crystal, space group, measured, theory, remark, result
MnRhZrO5, P21/c, -, r2SCAN+U, the magnetic order is undecided, "maximum local magnetic moment 3.52 μ_B; μ0M 0.53 T; lowest energy among non-FM spin configurations, referenced to FM 0.0 meV per magnetic atom"
CoSi, Pnma, -, r2SCAN, -, "maximum local magnetic moment 0.71 μ_B; μ0M 0.00 T; lowest energy among non-FM spin configurations, referenced to FM -31 meV per magnetic atom"
CoSbF6, P-1, -, r2SCAN+U+rVV10, -, "maximum local magnetic moment 2.65 μ_B; μ0M 0.00 T; lowest energy among non-FM spin configurations, referenced to FM -17 meV per magnetic atom"
MnCoGe4, I4/m, -, r2SCAN, -, "maximum local magnetic moment 3.58 μ_B; μ0M 0.12 T; absolute value of the spin polarization at EF 34 %; lowest energy among non-FM spin configurations, referenced to FM -67 meV per magnetic atom"
AgScIr2O6, Pnma, -, r2SCAN, -, "maximum local magnetic moment 0.29 μ_B; μ0M 0.00 T; lowest energy among non-FM spin configurations, referenced to FM -4 meV per magnetic atom"
NaIn4Ru3O14, C2, -, r2SCAN, -, "maximum local magnetic moment 1.26 μ_B; μ0M 0.00 T; lowest energy among non-FM spin configurations, referenced to FM -194 meV per magnetic atom"
NbFe2Rh3, P4/nmm, -, r2SCAN, -, "maximum local magnetic moment 3.37 μ_B; μ0M 0.00 T; absolute value of the spin polarization at EF 0.00 %; lowest energy among non-FM spin configurations, referenced to FM -15 meV per magnetic atom"
Sr3Ca5Mn8O24, Pmc21, -, r2SCAN, -, "maximum local magnetic moment 2.41 μ_B; μ0M 0.00 T; lowest energy among non-FM spin configurations, referenced to FM -60 meV per magnetic atom"
CaFeGe, P4/nmm, -, r2SCAN, -, "maximum local magnetic moment 2.87 μ_B; μ0M 0.00 T; absolute value of the spin polarization at EF 0.00 %; lowest energy among non-FM spin configurations, referenced to FM -172 meV per magnetic atom"
SrCu2RhN3, Pmm2, -, r2SCAN, -, maximum local magnetic moment 0.06 μ_B; μ0M 0.01 T; absolute value of the spin polarization at EF 5 %
(H3O)Fe2O(AsF6)4F, Pmn21, -, r2SCAN+U+rVV10, -, "maximum local magnetic moment 3.77 μ_B; μ0M 0.00 T; lowest energy among non-FM spin configurations, referenced to FM -173 meV per magnetic atom"
MnF2, P63mc, "MnF2 (P42/mnm): ordered moment 5.04 μB (for Mn, the spin part alone, by magnetic x-ray diffraction)", r2SCAN+U, -, "maximum local magnetic moment 4.29 μ_B; μ0M 0.00 T; lowest energy among non-FM spin configurations, referenced to FM -0.5 meV per magnetic atom"
CaCu2ZnO4, P42/mmc, -, r2SCAN, -, "maximum local magnetic moment 0.54 μ_B; μ0M 0.00 T; lowest energy among non-FM spin configurations, referenced to FM -71 meV per magnetic atom"
RbNaCrSe2, P21/m, -, r2SCAN+rVV10, -, "maximum local magnetic moment 3.50 μ_B; μ0M 0.00 T; lowest energy among non-FM spin configurations, referenced to FM -10 meV per magnetic atom"
LiMnP, P-62m, -, r2SCAN, -, "maximum local magnetic moment 4.07 μ_B; μ0M 0.00 T; lowest energy among non-FM spin configurations, referenced to FM -260 meV per magnetic atom"
Cu3WO5, Pma2, -, r2SCAN+U, -, "maximum local magnetic moment 0.60 μ_B; μ0M 0.00 T; absolute value of the spin polarization at EF 1 %; lowest energy among non-FM spin configurations, referenced to FM -6 meV per magnetic atom"
double perovskite Nd2MgIrO6, -, -, r2SCAN, 4f moments left out; the magnetic order is undecided, "maximum local magnetic moment 0.45 μ_B; μ0M 0.00 T; lowest energy among non-FM spin configurations, referenced to FM 0.0 meV per magnetic atom"
Y2Ni2O5, Pmc21, -, r2SCAN+U, -, "maximum local magnetic moment 1.67 μ_B; μ0M 0.00 T; lowest energy among non-FM spin configurations, referenced to FM -78 meV per magnetic atom"
K2NbSe3, C2/m, -, r2SCAN+rVV10, the magnetic order is undecided, "maximum local magnetic moment 0.81 μ_B; μ0M 0.07 T; absolute value of the spin polarization at EF 100 %; lowest energy among non-FM spin configurations, referenced to FM 3 meV per magnetic atom"
VNiSb, Pnma, -, r2SCAN, -, "maximum local magnetic moment 2.29 μ_B; μ0M 0.00 T; absolute value of the spin polarization at EF 0.00 %; lowest energy among non-FM spin configurations, referenced to FM -105 meV per magnetic atom"
La6VN, P-1, -, r2SCAN, the magnetic order is undecided, "maximum local magnetic moment 1.65 μ_B; μ0M 0.09 T; absolute value of the spin polarization at EF 4 %; lowest energy among non-FM spin configurations, referenced to FM 0.0 meV per magnetic atom"
AlTiS3, R32, -, r2SCAN+rVV10, -, "maximum local magnetic moment 0.74 μ_B; μ0M 0.13 T; absolute value of the spin polarization at EF 98 %; lowest energy among non-FM spin configurations, referenced to FM 5 meV per magnetic atom"
V2MoO5, C2/m, -, r2SCAN+U, the magnetic order is undecided, "maximum local magnetic moment 1.51 μ_B; μ0M 0.00 T; absolute value of the spin polarization at EF 0.00 %; lowest energy among non-FM spin configurations, referenced to FM -5 meV per magnetic atom"
Bi2FeO5, P1, -, r2SCAN, -, "maximum local magnetic moment 3.56 μ_B; μ0M 0.00 T; lowest energy among non-FM spin configurations, referenced to FM -221 meV per magnetic atom"
NiHfSe4, P2, -, r2SCAN+rVV10, -, maximum local magnetic moment 1.27 μ_B; μ0M 0.00 T
Zr8CrCo15, R-3m, -, r2SCAN, -, "maximum local magnetic moment 2.06 μ_B; μ0M 0.59 T; absolute value of the spin polarization at EF 14 %; lowest energy among non-FM spin configurations, referenced to FM 18 meV per magnetic atom"
La2ZnNiS5, P21, -, r2SCAN+rVV10, -, "maximum local magnetic moment 1.30 μ_B; μ0M 0.00 T; lowest energy among non-FM spin configurations, referenced to FM -57 meV per magnetic atom"
Co3MnF12, C2/c, -, HSE06, -, "maximum local magnetic moment 3.14 μ_B; μ0M 0.00 T; lowest energy among non-FM spin configurations, referenced to FM -51 meV per magnetic atom"
TiTl2, C2/m, -, optB86b-vdW, -, "maximum local magnetic moment 0.98 μ_B; μ0M 0.00 T; absolute value of the spin polarization at EF 0.00 %; lowest energy among non-FM spin configurations, referenced to FM -39 meV per magnetic atom"
NdFeO3, R-3c, "NdFeO3 (Pnma): ordered moment 4.57 μB (for Fe, 43 K), saturation magnetisation 0.006195 T (weak ferromagnetism of canted antiferromagnet)", r2SCAN+U, 4f moments left out, "maximum local magnetic moment 3.92 μ_B; μ0M 0.00 T; lowest energy among non-FM spin configurations, referenced to FM -252 meV per magnetic atom"
Mg2MnSnO6, R-3, -, r2SCAN+U+rVV10, -, "maximum local magnetic moment 2.64 μ_B; μ0M 0.00 T; lowest energy among non-FM spin configurations, referenced to FM -1 meV per magnetic atom"
SrMnO(BO3), Pnma, -, r2SCAN+U, the magnetic order is undecided, "maximum local magnetic moment 3.29 μ_B; μ0M 0.56 T; lowest energy among non-FM spin configurations, referenced to FM 1 meV per magnetic atom"